Q: What does PET-OMAD-S (machine-learned potential) give for MgS [F-43m]?
A: The isotropic shear modulus μ (Hill approximation) is 17.68 GPa, the Young's modulus (Voigt–Reuss–Hill average) is 47.97 GPa, the C11 is 69.23 GPa, the C12 is 49.08 GPa, the C44 is 25.75 GPa and the largest normal-mode wavenumber at the simulation cell's Brillouin-zone center is 330.2 cm^-1.

Q: What does DFT (PBEsol) give for CuAu-ordered GaAs0.5P0.5?
A: The isotropic shear modulus μ (Hill approximation) is 48.09 GPa, the Young's modulus (Voigt–Reuss–Hill average) is 119.4 GPa, the largest normal-mode wavenumber at the simulation cell's Brillouin-zone center is 343.5 cm^-1, the alloy formation enthalpy from the F-43m parent compounds GaAs and GaP is 8.334 meV per atom, the ν_VRH is 0.241 and the polycrystalline longitudinal sound velocity is 5.435 km s⁻¹.

Q: What does PET-OMAD-S (machine-learned potential) give for δ′-niobium nitride [P63/mmc]?
A: The isotropic shear modulus μ (Hill approximation) is 171.6 GPa, the Young's modulus (Voigt–Reuss–Hill average) is 430.9 GPa, the C11 is 504.7 GPa, the C12 is 194.7 GPa, the C13 is 178.5 GPa and the C33 is 534.9 GPa.
In the lab, NbN (phase not stated) shows a shear modulus of 156 GPa (isotropic average). In the lab, NbN (ε, hexagonal, P63/mmc) shows a Young's modulus of 480 GPa.

Task: estimate the PET-OMAD-S (machine-learned potential) result for InB2P3 [I-4m2].
Answer: isotropic shear modulus μ (Hill approximation) 61.94 GPa, Young's modulus (Voigt–Reuss–Hill average) 157.8 GPa, C11 191.0 GPa, C12 57.40 GPa, C13 86.17 GPa and C33 213.1 GPa

Task: estimate the DFT (PBEsol) result for Li2O2Pd [Immm].
Answer: isotropic shear modulus μ (Hill approximation) 46.53 GPa, Young's modulus (Voigt–Reuss–Hill average) 120.7 GPa, ν_VRH 0.297, polycrystalline longitudinal sound velocity 5.720 km s⁻¹ and aggregate shear-wave velocity VS 3.074 km s⁻¹

Q: What does PET-OMAD-S (machine-learned potential) give for Ge2TaTi [R-3m]?
A: The isotropic shear modulus μ (Hill approximation) is 59.28 GPa, the Young's modulus (Voigt–Reuss–Hill average) is 154.7 GPa, the C11 is 210.5 GPa, the C12 is 76.87 GPa, the C13 is 110.2 GPa and the C33 is 175.5 GPa.

Task: estimate the DFT (PBEsol) result for Al3NP2 [Imm2].
Answer: isotropic shear modulus μ (Hill approximation) 57.10 GPa, Young's modulus (Voigt–Reuss–Hill average) 145.9 GPa, ν_VRH 0.278, empirical Vickers hardness estimate 8.622 GPa and polycrystalline longitudinal sound velocity 8.389 km s⁻¹

Task: estimate the DFT (PBEsol) result for MgGeN2 (magnesium germanium nitride) [P3m1] ((0001)-plane biaxial strain: +3%).
Answer: isotropic shear modulus μ (Hill approximation) 66.47 GPa, Young's modulus (Voigt–Reuss–Hill average) 166.6 GPa, C11 202.1 GPa, C12 72.12 GPa, C13 58.74 GPa and C33 230.9 GPa

Q: What does Stillinger-Weber (force field) give for HgS3Zn2 [I-4m2]?
A: The isotropic shear modulus μ (Hill approximation) is 21.75 GPa, the Young's modulus (Voigt–Reuss–Hill average) is 59.62 GPa, the C11 is 117.9 GPa, the C12 is 53.45 GPa, the C13 is 62.00 GPa and the C33 is 100.5 GPa.

Q: What does PET-OMAD-S (machine-learned potential) give for Al2CaSe4 [I-4]?
A: The isotropic shear modulus μ (Hill approximation) is 13.80 GPa, the Young's modulus (Voigt–Reuss–Hill average) is 35.31 GPa, the C11 is 71.75 GPa, the C12 is 17.47 GPa, the C13 is 19.64 GPa and the C33 is 22.55 GPa.

Task: estimate the DFT-LDA result for ZnCdTe2 [P-4m2].
Answer: isotropic shear modulus μ (Hill approximation) 19.16 GPa, Young's modulus (Voigt–Reuss–Hill average) 50.99 GPa, largest normal-mode wavenumber at the simulation cell's Brillouin-zone center 175.6 cm^-1, alloy formation enthalpy from the F-43m parent compounds CdTe and ZnTe 11.08 meV per atom, ν_VRH 0.331 and polycrystalline longitudinal sound velocity 3.553 km s⁻¹

Q: What does DFT (PBEsol) give for rock-salt lead selenide (pressurized to 4 GPa)?
A: The isotropic shear modulus μ (Hill approximation) is 33.61 GPa, the Young's modulus (Voigt–Reuss–Hill average) is 87.14 GPa, the C11 is 184.8 GPa, the C12 is 14.54 GPa, the C44 is 15.93 GPa and the ν_VRH is 0.296.
Experimentally, PbSe (Fm-3m) at ambient pressure has a shear modulus of 25.3 GPa (300 K, from measured sound speeds, ultrasonic pulse-echo), a Young's modulus of 65.2 GPa (300 K, ultrasonic pulse-echo), a C12 of 19 GPa (300 K), a C44 of 15.9 GPa (300 K) and a Poisson's ratio of 0.291 (isotropic average of measured elastic constants). Experimentally, PbSe (cubic, Fm-3m) at ambient pressure has a C11 of 117.8 GPa (single crystal, 298 K).

Q: What does MACE-MPA-0 (machine-learned potential) give for AlNiRu [P3m1]?
A: The isotropic shear modulus μ (Hill approximation) is 86.56 GPa, the Young's modulus (Voigt–Reuss–Hill average) is 227.0 GPa, the C11 is 333.0 GPa, the C12 is 142.4 GPa, the C13 is 122.5 GPa and the C33 is 365.3 GPa.

Q: What does PET-OMAD-S (machine-learned potential) give for rock-salt KCl [Fm-3m]?
A: The isotropic shear modulus μ (Hill approximation) is 9.80 GPa, the Young's modulus (Voigt–Reuss–Hill average) is 24.87 GPa, the C11 is 41.26 GPa, the C12 is 6.20 GPa, the C44 is 6.51 GPa and the ν_VRH is 0.268.
Experiment gives KCl (Fm-3m) a shear modulus of 9.59 GPa (rock salt, single crystal, 298 K, Hill average of single-crystal elastic constants, ultrasonic pulse), a Young's modulus of 24 GPa (single crystal, 298 K, forged), a C11 of 39.8 GPa (rock-salt, single crystal, 293 K), a C12 of 6.9 GPa (cubic, single crystal, 298 K, adiabatic), a C44 of 6.27 GPa (sylvite, single crystal, 298 K) and a Poisson's ratio of 0.29 (rocksalt).

Q: What does PET-OMAD-S (machine-learned potential) give for ScPd3 [Pm-3m] (on the lattice of YPd3)?
A: The isotropic shear modulus μ (Hill approximation) is 47.17 GPa, the Young's modulus (Voigt–Reuss–Hill average) is 123.3 GPa, the C11 is 150.4 GPa, the C12 is 85.05 GPa, the C44 is 60.32 GPa and the ν_VRH is 0.308.

Task: estimate the PET-OMAD-S (machine-learned potential) result for antifluorite magnesium silicide.
Answer: isotropic shear modulus μ (Hill approximation) 40.95 GPa, Young's modulus (Voigt–Reuss–Hill average) 97.17 GPa, C11 107.3 GPa, C12 23.81 GPa, C44 40.42 GPa and largest normal-mode wavenumber at the simulation cell's Brillouin-zone center 318.1 cm^-1
Experiment gives it a shear modulus of 47.6 GPa (Voigt average from measured stiffnesses), a Young's modulus of 120 GPa (antifluorite), a C11 of 121 GPa (single crystal, 298 K, adiabatic), a C12 of 22 GPa and a C44 of 46.4 GPa (300 K).

Task: estimate the PET-OMAD-S (machine-learned potential) result for Al2SbP [P-4m2].
Answer: isotropic shear modulus μ (Hill approximation) 33.40 GPa, Young's modulus (Voigt–Reuss–Hill average) 85.55 GPa, largest normal-mode wavenumber at the simulation cell's Brillouin-zone center 385.1 cm^-1, alloy formation enthalpy from the F-43m parent compounds AlSb and AlP 58.87 meV per atom, ν_VRH 0.281 and polycrystalline longitudinal sound velocity 5.585 km s⁻¹

Q: What does DFT (PBEsol) give for β-SrBr2 [Fm-3m]?
A: The isotropic shear modulus μ (Hill approximation) is 11.35 GPa, the Young's modulus (Voigt–Reuss–Hill average) is 30.42 GPa, the C11 is 63.05 GPa, the C12 is 16.04 GPa and the C44 is 6.64 GPa.

Q: What does DFT (PBEsol) give for monoclinic hafnium oxide [P21/c]?
A: The isotropic shear modulus μ (Hill approximation) is 104.8 GPa, the Young's modulus (Voigt–Reuss–Hill average) is 268.2 GPa, the ν_VRH is 0.280, the polycrystalline longitudinal sound velocity is 5.759 km s⁻¹ and the aggregate shear-wave velocity VS is 3.186 km s⁻¹.
Measurements on it find a shear modulus of 109.2 GPa (powder, sonic resonance at room temperature) and a Young's modulus of 283.6 GPa (powder, sonic resonance at room temperature). Measurements on HfO2 (phase not stated) find a Poisson's ratio of 0.25 (bulk value).

Task: estimate the PET-OMAD-S (machine-learned potential) result for NbNiRuSi2 [I-4m2].
Answer: isotropic shear modulus μ (Hill approximation) 70.46 GPa, Young's modulus (Voigt–Reuss–Hill average) 189.5 GPa, C11 265.7 GPa, C12 192.8 GPa, C13 141.8 GPa and C33 349.3 GPa

Q: What does PET-OMAD-S (machine-learned potential) give for L12 Pt3Sn [Pm-3m] (pressurized to 9 GPa)?
A: The isotropic shear modulus μ (Hill approximation) is 76.74 GPa, the Young's modulus (Voigt–Reuss–Hill average) is 209.0 GPa, the C11 is 330.2 GPa, the C12 is 213.1 GPa, the C44 is 91.95 GPa and the ν_VRH is 0.362.

Q: What does PET-OMAD-S (machine-learned potential) give for alpha-CsCl [Pm-3m]?
A: The isotropic shear modulus μ (Hill approximation) is 10.53 GPa, the Young's modulus (Voigt–Reuss–Hill average) is 26.44 GPa, the C11 is 36.80 GPa, the C12 is 8.64 GPa, the C44 is 8.65 GPa and the ν_VRH is 0.256.
Experiment gives it a shear modulus of 10.1 GPa, a Young's modulus of 25 GPa, a C11 of 36.706 GPa (300 K), a C12 of 9 GPa (CsCl type, 298 K), a C44 of 8 GPa (CsCl type, 298 K) and a Poisson's ratio of 0.264 (isotropic value compiled from measured elastic data).

Q: What does SevenNet-0 (machine-learned potential) give for BeMoO4 (beryllium molybdate) [I-4]?
A: The isotropic shear modulus μ (Hill approximation) is 22.86 GPa, the Young's modulus (Voigt–Reuss–Hill average) is 62.12 GPa, the C11 is 107.9 GPa, the C12 is 48.74 GPa, the C13 is 62.88 GPa and the C33 is 94.12 GPa.

Q: What does PET-OMAD-S (machine-learned potential) give for Ag4Sc [I4/m]?
A: The isotropic shear modulus μ (Hill approximation) is 41.58 GPa, the Young's modulus (Voigt–Reuss–Hill average) is 110.7 GPa, the C11 is 145.5 GPa, the C12 is 82.55 GPa, the C13 is 96.70 GPa and the C33 is 136.2 GPa.

Q: What does DFT (PBEsol) give for AsGaPSc [P3m1]?
A: The isotropic shear modulus μ (Hill approximation) is 12.40 GPa, the Young's modulus (Voigt–Reuss–Hill average) is 34.99 GPa, the C11 is 91.01 GPa, the C12 is 49.82 GPa and the C13 is 57.03 GPa.

Q: What does PET-OMat-S (machine-learned potential) give for CNbV [P3m1]?
A: The isotropic shear modulus μ (Hill approximation) is 75.40 GPa, the Young's modulus (Voigt–Reuss–Hill average) is 201.7 GPa, the C11 is 375.8 GPa, the C12 is 122.6 GPa, the C13 is 127.2 GPa and the C33 is 358.8 GPa.

Task: estimate the PET-OMat-S (machine-learned potential) result for TiAgPt2 [P-6m2].
Answer: isotropic shear modulus μ (Hill approximation) 40.83 GPa, Young's modulus (Voigt–Reuss–Hill average) 111.5 GPa, C11 189.2 GPa, C12 107.3 GPa, C13 110.6 GPa and C33 217.2 GPa

Task: estimate the PET-OMAD-S+D3(BJ) (machine-learned potential) result for Al2AsBSb2 [I-4m2].
Answer: isotropic shear modulus μ (Hill approximation) 35.75 GPa, Young's modulus (Voigt–Reuss–Hill average) 92.01 GPa, C11 118.9 GPa, C12 33.46 GPa, C13 57.02 GPa and C33 117.3 GPa

Task: estimate the DFT (PBEsol) result for chalcopyrite lithium gallium telluride.
Answer: isotropic shear modulus μ (Hill approximation) 12.40 GPa, Young's modulus (Voigt–Reuss–Hill average) 32.63 GPa, C11 40.62 GPa, C12 20.05 GPa, C13 25.87 GPa and C33 41.50 GPa

Task: estimate the DFT (PBEsol) result for AlN3Sc2 [I4/mmm].
Answer: isotropic shear modulus μ (Hill approximation) 167.0 GPa, Young's modulus (Voigt–Reuss–Hill average) 399.1 GPa, C11 448.6 GPa, C12 67.98 GPa and C13 130.1 GPa

Q: What does PET-OMAD-S (machine-learned potential) give for zircon-type scandium phosphate [I41/amd]?
A: The isotropic shear modulus μ (Hill approximation) is 83.71 GPa, the Young's modulus (Voigt–Reuss–Hill average) is 213.4 GPa, the C11 is 274.5 GPa, the C12 is 39.87 GPa, the C13 is 114.0 GPa and the C33 is 392.1 GPa.

Q: What does DFT (PBEsol) give for wurtzite indium nitride [P63mc] ((0001)-plane biaxial strain: -3%)?
A: The isotropic shear modulus μ (Hill approximation) is 52.05 GPa, the Young's modulus (Voigt–Reuss–Hill average) is 140.8 GPa, the C11 is 234.2 GPa, the C12 is 131.4 GPa, the C13 is 105.5 GPa and the C33 is 279.7 GPa.
When InN (P63mc) is measured, the C11 is 225 GPa (film, grazing-incidence inelastic x-ray scattering), the C13 is 108 GPa (film, grazing-incidence inelastic x-ray scattering) and the C33 is 265 GPa (film, grazing-incidence inelastic x-ray scattering). When unstrained InN (wurtzite, P63mc) is measured, the C12 is 104 GPa (300 K).